crystal	space group	system	method	V/N [Å³ per atom]	experiment
tetragonal LaYV2O8	I-4m2, No. 119	at p = 6 GPa	HSE06 hybrid DFT	13.6	-
cubic Ag7In	Fm-3m, No. 225	-	revTPSS	17.2	-
tetragonal ZrPt2Zn	P4/mmm, No. 123	-	r2SCAN+SOC	16.3	-
rhombohedral Sr2CuO2Br	R-3m, No. 166	-	PET-MAD-S 1.6+D3(BJ) (machine-learned potential)	22.0	volume = 22.21 Å³/atom (diffraction)